Simulation summary

| Crystal | Symmetry | System | Theory | Remark | Result | experiment |
|---|---|---|---|---|---|---|
| monoclinic Fe5Co2 | #12 | - | DFT-PBEsol | - | shortest Fe–neighbor distance in the first coordination shell 2.419 Å; maximum distance from Fe to its first-shell neighbors 2.436 Å | - |
| orthorhombic Cr3Fe | #63 | - | DFT-r2SCAN | - | total magnetic moment per atom 0.5 μB/atom | - |
| Ba2Co3P3 | Immm | - | MACE-MPA-0 (machine-learned potential) | - | formation energy from the elements -0.6 eV atom⁻¹ | - |
| hexagonal SrAg3Al2 | #191 | +1.5% uniaxial strain along [0001] | DFT-HSE06 | - | calculated energy band gap 0.0 eV | - |
| monoclinic TiSnS2Se2 | #8 | -2.4% uniaxial strain along [010], other dimensions held | TM | - | D(E) averaged from about 0.2 eV below to about 0.2 eV above E_F 0.193 states/eV per atom | - |
| triclinic Cs2AlGaC4O12 | #2 | -1% uniaxial strain along [100] | DFT-r2SCAN | - | average volume per atom 13 Å³/atom | - |
| C17H22B10 | P-1 | at 1 GPa | HSE06+D3(BJ) | - | average volume per atom 8 Å³/atom | C17H22B10 (P-1) at ambient pressure: volume = 9.63 Å³/atom (293 K, diffraction) |
| Y2Si2O7 | C2/m | on the lattice of La2Si2O7 | HSE06+BSE | - | E_B of the lowest-lying direct exciton 0.923 eV; n_BSE(589 nm) 1.806 | unstrained Y2Si2O7 (phase not stated): refractive index = 1.731 (at 589 nm, least principal value) |
| monoclinic AuCu3Sn4 | #12 | -0.8% biaxial strain in the (100) plane | PET-MAD-S 1.6 (machine-learned potential) | - | strain energy per atom 1.250 meV atom⁻¹; ⟨σ_∥⟩ (tension positive) -1.251 GPa | - |
| tetragonal HfPd2Cu | #123 | - | HSE12s | - | calculated energy band gap 0.0 eV | - |
| triclinic Fe9O10 | #2 | - | DFT-r2SCAN | not the ground state | formation energy from the elements -1.4 eV atom⁻¹ | - |
| rhombohedral Pb3Cd2Se5 | #166 | on the lattice of Pb3Cd2S5 | DFT-HSE06 | - | avg. NN distance r_NN 2.845 Å; mean distance between the selenium site and the 6 closest atoms 2.882 Å | - |
| monoclinic AgZnGaSe3 | #8 | - | DFT-PBEsol | - | formation energy from the elements -0.5 eV atom⁻¹ | - |
| tetragonal Ca5PdAg4 | #123 | - | DFT-r2SCAN | - | average volume per atom 24 Å³/atom | - |
| Rb2CdGeTe4 | I-42m | - | PET-OMAD-S (machine-learned potential) | - | K_0 18 GPa | - |
| trigonal Co5Pd4Ni | #156 | -2% uniaxial strain along [1-100] | PET-OMat-S (machine-learned potential) | - | strain energy per atom 3.437 meV atom⁻¹; axial stress under uniaxial loading (tensile positive) -4.283 GPa | - |
| rhombohedral Cd3HgSTe3 | #160 | - | HSEsol | - | calculated energy band gap 0.0 eV | - |
| C4H12I4N2 | P-1 | at 9 GPa | DFT (LDA) | - | calculated energy band gap 1.4 eV | - |
| anatase titanium dioxide | #141 | +2.25% shear strain between [001] and [110] | vdW-DF-cx | - | electron band mass 0.55 m_0 | unstrained TiO2 (anatase, I41/amd): electron mass = 1 m_e (single crystal) |
| Hf2CAs | P63/mmc | +2% biaxial strain in the (0001) plane, other dimensions held | DFT-r2SCAN | - | D(E) averaged from about 0.2 eV below to about 0.2 eV above E_F 0.413 states/eV per atom; strain energy per atom 15.33 meV atom⁻¹; ⟨σ_∥⟩ (tension positive) 7.381 GPa | - |
| monoclinic Se3Te2 | #9 | - | M06-2X | - | calculated energy band gap 3.8 eV | Te0.4Se0.6 (alloy, P3121): band gap = 1.25 eV (film, transmittance and reflectance) |
| Sr6LiMgIn4 | C2/m | -0.5% uniaxial strain along [100] | HISS | - | D(E) averaged from about 0.4 eV below to about 0.4 eV above E_F 0.590 states/eV per atom | - |
| monoclinic Cs2CoSeSF | #8 | -1% uniaxial strain along [11-20] | DFT-HSE06 | - | calculated minimum vertical band gap 2.068 eV; strain energy per atom 0.576 meV atom⁻¹; axial stress under uniaxial loading (tensile positive) -0.803 GPa | - |
| tetragonal CsHBr2 | #140 | - | DFT (LDA) | - | electron band mass 0.35 m_0 | - |
| orthorhombic CaGa2Se2Te2 | #66 | +1.2% biaxial strain in the (001) plane | PET-OMAD-S (machine-learned potential) | - | strain energy per atom 1.863 meV atom⁻¹; ⟨σ_∥⟩ (tension positive) 0.878 GPa | - |
| Ni8AuInSn2 | P3m1 | - | MACE-MPA-0 (machine-learned potential) | without LO-TO splitting | top zone-centre optical mode 210 cm^-1 | - |
| rhombohedral Y2MnZrS6 | #146 | spins parallel | GAM | - | largest local magnetic moment (spin contribution) 4.466 μ_B | - |
| Hf2ZnAl | Amm2 | - | HISS+SOC | - | D(E) averaged from about 0.2 eV below to about 0.2 eV above E_F 0.458 states/eV per atom; mean Fermi speed 6.192 10⁵ m/s | - |
| MnPtNi2 | P4/mmm | - | PBEsol+SOC | - | D(E) averaged from about 0.2 eV below to about 0.2 eV above E_F 1.087 states/eV per atom; largest local magnetic moment (spin contribution) 3.277 μ_B; maximum absolute site-resolved orbital moment m_orb 0.075 μ_B | - |
| NaTlZn2P2 | P-3m1 | - | DFT-r2SCAN | - | lowest zone-centre optic mode frequency (negative when imaginary) 38.27 cm^-1 | - |
| rhombohedral ScCsSe2 | #166 | - | DFT-PBEsol | - | single-crystal elastic constant C13 25.25 GPa; single-crystal elastic constant C33 91.86 GPa; single-crystal elastic constant C44 27.52 GPa; VRH Poisson's ratio 0.247; polycrystalline longitudinal elastic wave velocity v_l 3.929 km s⁻¹; aggregate shear-wave velocity V_S 2.276 km s⁻¹ | - |
| tetragonal Cr10FeCo | #139 | - | DFT-PBEsol | - | D(E) averaged from about 0.4 eV below to about 0.4 eV above E_F 1.023 states/eV per atom; near-E_F spin polarization 26.54 %; largest local magnetic moment (spin contribution) 1.311 μ_B | - |